DFT results

Task: estimate the r2SCAN+rVV10 result for K3AsTe3 in P213, #198.
Answer: density 3.55 g/cm³, energy above competing phases 6 meV/atom and cohesive energy 2.78 eV/atom

Q: What does r2SCAN meta-GGA give for Ti3CuAu2 in P21/m?
A: The volume is 16.0 Å³ per atom.

Task: estimate the HSE06 hybrid DFT result for YCu2ScTeSe3 in Pm.
Answer: calculated least direct gap 1.29 eV, calculated band gap with spin-orbit coupling 0.99 eV, density 5.44 g/cm³ and energy above competing phases 47 meV/atom

Task: estimate the DFT (PBEsol) result for the (112) surface of SrTi2N3 (strontium titanium nitride) in Immm, #71.
Answer: work function 2.67 eV

Q: What does r2SCAN+rVV10 give for Ru2AsP in P21/m, #11?
A: The volume is 14.2 Å³ per atom.

Task: estimate the r2SCAN meta-GGA result for the Sc-Rh-Al compound Sc2Rh3Al9 in C2/c, #15 (elements: metals).
Answer: energy of the cheapest swap of two unlike atoms 2.01 eV

Q: What does r2SCAN meta-GGA give for Sc2Zr3C3O3 in P21/m, #11?
A: The calculated band gap is 0.00 eV.

Task: estimate the r2SCAN meta-GGA result for Co2OsGe4Te2 in P21/c, #14.
Answer: energy of formation -0.04 eV per atom

Q: What does r2SCAN meta-GGA give for L12 Mn3Ir in Pm-3m, #221?
A: The energy of formation is -0.36 eV per atom.

Task: estimate the r2SCAN+U result for PbNi2V2O8 (lead nickel vanadium oxide) in R-3, #148.
Answer: energy of formation -1.91 eV per atom

Q: What does HSE06 hybrid DFT give for Ba2SnTe3 (barium tin telluride) in P21/c, #14?
A: The energy of formation is -1.43 eV per atom.

Task: estimate the DFT (PBEsol) result for Sn2WO5 in C2/m.
Answer: shear modulus 13 GPa and Young's modulus 34 GPa

Q: What does r2SCAN+rVV10 give for InSbSe3 in P21/m, #11?
A: The density is 5.91 g/cm³, the energy above competing phases is 7 meV/atom and the cohesive energy is 3.19 eV/atom.
Experiment gives InSbSe3 (α, orthorhombic) a density of 6.16 g/cm³.

Q: What does r2SCAN meta-GGA give for Sc3AsS3 in I4132, #214?
A: The density is 3.40 g/cm³ and the cohesive energy is 5.41 eV/atom.

Task: estimate the r2SCAN+rVV10 result for K3TaS4 (potassium tantalum sulfide) in Pnma, #62.
Answer: density 3.09 g/cm³, energy above competing phases -197 meV/atom and cohesive energy 4.41 eV/atom

Q: What does the study of adsorption in HSE06+D4 (starting from r2SCAN's structures) give for the (100) surface of TaVO5 (tantalum vanadium oxide) in Pnma, #62?
A: The adsorption energy of H by HSE06+D4 is -0.50 eV.

Task: estimate the r2SCAN meta-GGA result for Co10Ge3Si7 in P21, #4.
Answer: volume 11.0 Å³ per atom

Task: estimate the r2SCAN meta-GGA result for Si7O4N2 (001) in P21, #4 (remark: may be polar).
Answer: surface energy 1.66 J/m²

Task: estimate the r2SCAN+rVV10 result for π-GeS.
Answer: energy of formation -0.24 eV per atom
When GeS (orthorhombic, Pnma) is measured, the formation enthalpy is -69 kJ/mol.

Q: What does r2SCAN meta-GGA give for CuCrO2 in R-3m?
A: The energy of formation is -1.76 eV per atom.
Experiment gives it a formation enthalpy of -670.8 kJ/mol (delafossite 3R, powder, 298 K, third-law analysis of literature emf data with measured heat capacity).

Q: What does r2SCAN meta-GGA give for Be4GeSi2BC3N in R3m, #160?
A: The energy of formation is -0.27 eV per atom.

Q: What does r2SCAN meta-GGA give for the (11-20) surface of Zr6ZnSb2 (zirconium zinc antimonide) in P-62m, #189?
A: The surface energy is 1.68 J/m².

Task: estimate the r2SCAN+rVV10 result for the (001) surface of Li4Ba2SrBi4 in Immm.
Answer: surface energy 0.68 J/m²

Task: estimate the r2SCAN meta-GGA result for KHf20Ta6C24Se4 in P2/m, #10.
Answer: density 11.68 g/cm³, energy above competing phases 52 meV/atom, cohesive energy 7.75 eV/atom and states at Fermi level 0.16 per eV per atom